Q: What does r2SCAN meta-GGA give for HfZrTi2Si2Ge2 in Pm (-2% biaxial strain in the (100) plane)?
A: The V/N is 16.3 A^3/atom.

Task: estimate the vdW-DF result for hcp Ir.
Answer: V/N 15.1 A^3/atom
In experiments on Ir (Fm-3m), the volume is 14.15 Å³/atom (diffraction).

Task: estimate the DFT (PBEsol) result for GeNi2Pd2Si3 in Pm, No. 6.
Answer: V/N 13.6 A^3/atom

Task: estimate the DFT (PBEsol) result for Cs2I6Sn in Fm-3m, No. 225 (uniaxial [001] strain of -2%).
Answer: V/N 42.7 A^3/atom
When unstrained Cs2I6Sn (Fm-3m) is measured, the volume is 43.67 Å³/atom (293 K, diffraction).

Task: estimate the DFT (PBE) result for HfO2PbS in P4/mmm, No. 123.
Answer: V/N 17.6 A^3/atom

Task: estimate the RPBE result for N2OTi2 in Cmc2_1, No. 36.
Answer: V/N 17.1 A^3/atom

Q: What does GFN1-xTB (tight binding) give for ordered AlP0.375As0.625 in Cm, No. 8 (54% unlike-species pairs, Cm ordering)?
A: The V/N is 21.5 A^3/atom.

Task: estimate the AM05 result for GeMn3 in Pm-3m, No. 221.
Answer: V/N 11.6 A^3/atom